Compound	Space group	System	Functional	Theoretical band gap [eV]	experimental value
Se₈Sn₃Zr	P3̄m1	+1.12% shear deformation between [112̄0] and [0001]	PBEsol0	1.53	-
Ca₂In₉La	P4/mmm	-	PBEsol	0.00	-
Ba₂LaO₆Ta	P2₁/c	+6.75% shear deformation between [001] and [010]	sX-LDA	4.59	-
Al₃AsIn₄P₆	R3m	-	HSE06	1.86	-
AsCdHZn	R3̄m	-	HSE06	0.63	-
CuNpS₂	P2₁/c	-	PBE0-1/3	2.28	-
2H-CuO₂Y	P6₃/mmc	-	HSE06	4.00	CuO2Y (phase not stated): optical gap 3.5 eV
GeSe	P6₃/mmc	under biaxial strain of -2.4% in the (101̄0) plane	SCAN	0.00	unstrained GeSe (Pnma): band gap 1.13 eV (single crystal, room-temperature absorption)